MgZn<sub>2</sub>S<sub>3</sub> in P-4m2 / GW (G0W0@r2SCAN) / computed smallest direct gap 3.976 eV
ScLu<sub>2</sub>AlO<sub>6</sub> in C2/m / SG4 / lowest optical phonon at the zone centre (negative if imaginary) -64.30 cm⁻¹
chalcopyrite zinc tin arsenide, -0.8% uniaxial strain parallel to [001] / r2SCAN / volume 25 Å³ per atom [experiment: unstrained ZnSnAs2 (I-42d): volume 25.04 Å³/atom (diffraction)]
LaCuGa<sub>2</sub> in R-3m / r2SCAN+SOC (remark: doubtful: it includes the strain energy of another functional's geometry) / energy of formation -0.6 eV per atom